GeSi4 (R3m, no. 160), (0001) in-plane biaxial strain of -0.75% by GFN1-xTB (tight binding) -> directional harmonic mean hole mass ⟨1/mh*⟩⁻¹ 0.276 m0, strain energy 1.382 meV per atom, half-trace of the in-plane stress tensor (compression negative) -1.340 GPa
SnGeO4 (P21/c, no. 14), biaxially strained by +1% in the (001) plane, cell otherwise fixed by rigid-ion Morse (force field) -> strain energy 3.677 meV per atom, half-trace of the in-plane stress tensor (compression negative) 5.391 GPa
Co3Ni3Cd2N2 (Pmmm, no. 47), +3% uniaxial strain parallel to [100] by DFT (r2SCAN) -> net magnetic moment μ 0.49 μB per atom
ZrPtSSe3 (P3m1) by LDA+SOC -> calculated energy gap 0.00 eV
mercury monobromide (I4/mmm, no. 139), +1.6% uniaxial strain parallel to [100] by optB88-vdW -> directional harmonic mean hole mass ⟨1/mh*⟩⁻¹ 0.674 m0
WMoS4 (P-6m2, no. 187) by PBE+D3(BJ) -> wavenumber of the lowest-lying optical phonon at the Brillouin zone centre (negative if imaginary) 32.77 cm⁻¹, average electronic part of the relative permittivity 12.17
HfZrO4 (Pc), +1.5% biaxial strain in the (100) plane by DFT (PBE) -> directional harmonic mean hole mass ⟨1/mh*⟩⁻¹ 2.117 m0, strain energy 5.082 meV per atom, half-trace of the in-plane stress tensor (compression negative) 4.778 GPa
PtNiAl2 (P21, no. 4), (010) in-plane biaxial strain of -1.6% by DFT (PBEsol) -> distance from Pt to its farthest first-shell neighbor 2.981 Å, strain perpendicular to the (010) plane 1.363 %
Be3Mg (P-6m2, no. 187) by MACE-MPA-0 (machine-learned potential) -> wavenumber of the lowest-lying optical phonon at the Brillouin zone centre (negative if imaginary) 173.3 cm⁻¹
WMo (Cmmm, no. 65) by DFT (r2SCAN) -> density of states within about 0.2 eV of the Fermi energy 0.480 states/eV per atom
HfNbO4 (P-4m2), +1% biaxial strain in the (001) plane by DFT (PBE) -> strain perpendicular to the (001) plane -0.464 %
ScAlN2 (P4/mmm) by PW91 (remark: without LO-TO splitting) -> maximum zone-center phonon frequency (no LO-TO splitting) 619 cm⁻¹
YSc2InN4 (R-3m, no. 166) by hybrid DFT (HSE06) -> calculated energy gap 1.72 eV
Ga3Al3PAs5 (P3m1) by DFT (r2SCAN) -> bulk elastic modulus 78 GPa
Zn4Ga7Al (Amm2) by WC -> density of states within about 0.4 eV of the Fermi energy 0.320 states/eV per atom
VNbO4 (Cmmm, no. 65), (100) in-plane biaxial strain of -0.5% by PET-OMat-S (machine-learned potential) -> strain energy 0.805 meV per atom, half-trace of the in-plane stress tensor (compression negative) -2.331 GPa
cubic LaFeO3 (Pm-3m), at 2 GPa by DFT (PBE) -> volume per atom 11.4 Å³ per atom [measured: LaFeO3 (Pnma) at ambient pressure: volume = 12.11 Å³/atom (diffraction)]
3R-gallium monoselenide by PBE+D3(BJ) -> a-axis lattice constant 3.780 Å, unit-cell parameter c 23.81 Å, ρ_calc 5.029 g/cm^3, avg. NN distance rNN 2.467 Å [measured: a = 3.755, c = 23.92 Å (γ); GaSe (hexagonal, layered): density = 5.03 g/cm³]
Zr3Ta3Mo2Si4 (Amm2) by DFT (r2SCAN) -> calculated energy gap 0.00 eV
PdPtNi6 (Pmm2, no. 25), ferromagnetic order by DFT-LDA (remark: doubtful: it includes the strain energy of another functional's geometry) -> ΔHf 0.02 eV atom⁻¹
ZrMoN2 (R-3m, no. 166), under 10 GPa by DFT (PBE) -> density of states within about 0.2 eV of the Fermi energy 0.501 states/eV per atom, mean Fermi speed 5.076 10⁵ m/s
Ge4Si (I-4m2, no. 119) by DFT (PBE) -> volume per atom 23.0 Å³ per atom
PbSrTi2O6 (P4/mmm, no. 123) by SevenNet-0+D3(BJ) (machine-learned potential) -> ΔHf -2.84 eV atom⁻¹
In4P3As (Cm, no. 8) by DFT (PBE) -> average distance from the In site to its 4 nearest neighbors 2.605 Å
CdSnO2 (P4mm), at 2 GPa by r2SCAN+D3(BJ) -> wavenumber of the lowest-lying optical phonon at the Brillouin zone centre (negative if imaginary) 115.2 cm⁻¹
Pd2Ni3 (R-3m, no. 166) by EAM (force field) -> wavenumber of the lowest-lying optical phonon at the Brillouin zone centre (negative if imaginary) 57.21 cm⁻¹
AlSc3O6 (R3, no. 146), -1.5% uniaxial strain parallel to [0001] by DFT (PBE) -> a-axis lattice constant 5.250 Å, unit-cell parameter c 13.76 Å, ρ_calc 3.911 g/cm^3, avg. NN distance rNN 1.987 Å, minimum first-shell coordination distance d_min of Sc 2.042 Å, distance from Sc to its farthest first-shell neighbor 2.207 Å
cubic strontium titanium oxide (Pm-3m, no. 221), (001) in-plane biaxial strain of +4.5% by DFT (PBE) -> wavenumber of the lowest-lying optical phonon at the Brillouin zone centre (negative if imaginary) -305.7 cm⁻¹, average electronic part of the relative permittivity 6.434 [measured: unstrained SrTiO3 (Pm-3m): electronic permittivity = 6.1 (from refractive index squared)]
shandite-type Ni3Sn2S2 (R-3m, no. 166) by DFT (r2SCAN) -> density of states within about 0.2 eV of the Fermi energy 0.438 states/eV per atom
Au3Ag3Sn2 (P-6m2), on the lattice of Au3Cu3Sn2 by DFT (PBEsol) -> density of states within about 0.2 eV of the Fermi energy 0.241 states/eV per atom
silicon(IV) oxide (Cc, no. 9), -1.2% uniaxial strain parallel to [010] by DFT (PBEsol) -> volume per atom 15.3 Å³ per atom [measured: unstrained SiO2 (Cc): volume = 14.74 Å³/atom (diffraction)]
SnSSe (P3m1), +2.4% uniaxial strain along [1-100], other dimensions held by PBE0@PBE -> calculated energy gap 1.86 eV [measured: SnSSe (alloy, P-3m1): band gap = 1.59 eV (nanostructure, diffuse reflectance)]